DFT results

Q: What does DFT (PBEsol) give for ZnCdMgO$_3$ (Cm) (under uniaxial strain of +3% in the [001] direction)?
A: The longest distance from O to its first shell of neighbours is 2.205 Å and the mean transverse strain is -1.295 %.

Q: What does PBE+U give for Ta2O5 (C2/m)?
A: The volume is 14 Å³ per atom.
When Ta2O5 (Pmmm) is measured, the volume is 12.73 Å³/atom (diffraction).

Task: estimate the PET-OMat-S (machine-learned potential) result for In$_8$Zr (I4/mmm).
Answer: volume 26 Å³ per atom

Q: What does PBE+rVV10L give for MnTe (P63/mmc)?
A: The mean Fermi velocity is 3.282 10⁵ m/s and the largest spin moment on one atom is 3.701 μB.
In experiments on MnTe (P63/mmc), the ordered moment is 4.62 μB (for Mn, at 2 K, by neutron diffraction, on a single crystal).